Computed values

- dolomite CaMgC₂O₆: PBE calculated smallest direct gap 5.506 eV
- Si: PBEsol calculated smallest direct gap 2.517 eV; vs experiment: smallest direct gap = 3.48 eV
- MgO, -1.5% biaxial strain in the (001) plane, other dimensions held: HSE06 calculated smallest direct gap 6.726 eV; vs experiment: unstrained MgO (Fm-3m): band gap = 8.0 eV (probably optical gap)
- rhombohedral NaN₃, -0.8% biaxial strain in the (0001) plane: PBEsol calculated smallest direct gap 4.393 eV
- rhombohedral RbO₃Br (R3m, #160): optB88-vdW calculated smallest direct gap 3.536 eV
- NbCoSn half-Heusler: PBEsol calculated smallest direct gap 1.290 eV
- ZnO, at 5 GPa: r2SCAN calculated smallest direct gap 1.317 eV; vs experiment: ZnO (hexagonal, P63mc) at ambient pressure: band gap = 3.3 eV
- ZrSiC2 (R3m): LDA calculated smallest direct gap 0.948 eV
- CaC2-type BaO₂, at 2.5 GPa: LDA calculated smallest direct gap 1.954 eV
- tetragonal SrWO₄ (I4₁/a, #88), on the lattice of CaWO4: LDA calculated smallest direct gap 4.344 eV
- rhombohedral HfSiC₂ (R3m, #160), +1.2% biaxial strain in the (0001) plane: SCAN calculated smallest direct gap 1.638 eV
- B2PSb (R3m): PBE+D3(BJ) calculated smallest direct gap 1.559 eV
- zinc-blende BN: PBE+D3(BJ) calculated smallest direct gap 8.850 eV; vs experiment: BN (hexagonal (layered), P63/mmc): smallest direct gap = 6.42 eV (film, 300 K, photocurrent excitation spectroscopy)
- zinc-blende ZnS (F-43m): PBEsol calculated smallest direct gap 2.095 eV; vs experiment: band gap = 3.6 eV (sphalerite, at Γ)
- zinc-blende AlAs (F-43m), -0.8% biaxial strain in the (111) plane: HSE03 calculated smallest direct gap 2.713 eV; vs experiment: unstrained AlAs (F-43m): smallest direct gap = 3.01 eV (300 K)
- tetragonal PbTiO₃ (P4mm, #99), -3% biaxial strain in the (001) plane: GW (G₀W₀@LDA) calculated smallest direct gap 4.251 eV
- trigonal Hf₂N₂S (P-3m1, #164), at 3 GPa: HSE06@PBE calculated smallest direct gap 3.072 eV
- orthorhombic SiGeO₄ (Cmmm, #65): HSE06@PBE calculated smallest direct gap 5.047 eV
- rock-salt NaBr, at 4 GPa: r2SCAN calculated smallest direct gap 5.426 eV; vs experiment: NaBr (Fm-3m) at ambient pressure: band gap = 7.7 eV (single crystal)
- trigonal GaBPSb (P3m1, #156), +4.5% biaxial strain in the (0001) plane: PBE calculated smallest direct gap 0.245 eV
- cubic ZnIn₂S₄: HSE06@PBE calculated smallest direct gap 2.460 eV; vs experiment: ZnIn2S4 (hexagonal, P63mc): band gap = 2.5 eV (powder, 300 K, UV-Vis diffuse reflectance)
- InGaN2 (P3m1): PBEsol calculated smallest direct gap 0.312 eV; vs experiment: In0.5Ga0.5N (alloy, wurtzite, P63mc): band gap = 1.75 eV (film, 295 K, optical absorption)
- trigonal BaAlGeH (P3m1, #156), +1% biaxial strain in the (0001) plane: LDA (VWN) calculated smallest direct gap 1.095 eV
- AlN: LDA calculated smallest direct gap 4.115 eV; vs experiment: band gap = 6.09 eV (wurtzite, single crystal, 10 K, spectroscopic ellipsometry and photoluminescence)
- cubic perovskite CsCaCl₃ (Pm-3m, #221): HSE06@PBE calculated smallest direct gap 6.922 eV
- trigonal Zn₂SSe (P3m1, #156), -0.8% biaxial strain in the (0001) plane: PBE calculated smallest direct gap 1.409 eV
- tetragonal AlBAs₂ (P-4m2, #115): GW (G₀W₀@PBE) calculated smallest direct gap 1.326 eV
- rock-salt BaSe (Fm-3m), +1% biaxial strain in the (001) plane, other dimensions held: GW (G₀W₀@PBE) calculated smallest direct gap 3.283 eV; vs experiment: unstrained BaSe (NaCl structure, Fm-3m): smallest direct gap = 3.66 eV (2 K, at X)
- cubic perovskite KTaO₃, -2.4% biaxial strain in the (001) plane: WC calculated smallest direct gap 2.727 eV; vs experiment: unstrained KTaO3 (Pm-3m): smallest direct gap = 4.35 eV (single crystal, spectroscopic ellipsometry)
- trigonal CaMg₂N₂ (P-3m1, #164): GW (G₀W₀@PBE) calculated smallest direct gap 3.179 eV; vs experiment: band gap = 3.25 eV (powder, optical reflectance)
- CdZnSeTe (R3m): HSE06 calculated smallest direct gap 0.839 eV
- trigonal Al₂PAs (P3m1, #156): GW (G₀W₀@PBE) calculated smallest direct gap 2.670 eV